Calculated properties

(100)-oriented Fe9Si surface (I4_1/a) | r2SCAN | surface energy: 2.4 J/m2
La3Re3O11 (Pn-3) | PBEsol | bulk modulus: 180 GPa
AlGe3MoN5 (P-3m1) | r2SCAN | volume: 13 Å³/atom
RbCd2MnO4(OH)4 (P-1) | r2SCAN | shear modulus: 12 GPa | Young's modulus: 31 GPa
TlNiInI6 (P-1) | r²SCAN+U | volume: 47 Å³/atom
AgTa2Se4 (P6_3/mmc), spin-unpolarized | r²SCAN+rVV10 | volume: 22 Å³/atom
Y2ZnRuO6 (P2_1/m) | r2SCAN | largest atomic moment: 1.16 μB | magnetisation: 0.00 T | lead of parallel spins over the best other order: -9 meV per magnetic atom
antifluorite Li2Se | r2SCAN | calculated band gap: 3.5 eV
Tc4Os3Al (P4/mmm) | r2SCAN | density: 14.53 g/cm³ | energy above competing phases: 161 meV/atom | cohesive energy: 6.69 eV/atom | states at Fermi level: 0.92 per eV per atom
Cs8Cu6MnF30 (Fm-3m) | r²SCAN+U | formation energy: -2.2 eV/atom
monoclinic CaSi2O5 | r2SCAN | formation energy: -3.1 eV/atom; vs observed: CaSi2O5 (P-1): formation enthalpy = -2483 kJ/mol (by high-temperature oxide melt calorimetry)
PtAl4Ge5 (Cmmm) | r2SCAN | net magnetic moment: 0.0 μB/atom
TiFe2GaC2 (P6_3/mmc) | PBEsol | formation energy: -0.4 eV/atom
Ti4ON4 (Cm) | r2SCAN | shear modulus: 151 GPa | Young's modulus: 374 GPa
Bi3GaSe6 (P-3m1) | r²SCAN+rVV10 | volume: 29 Å³/atom
Co3Si5 (C2/m) | r2SCAN | density: 5.57 g/cm³ | energy above competing phases: 138 meV/atom | cohesive energy: 4.97 eV/atom | states at Fermi level: 0.26 per eV per atom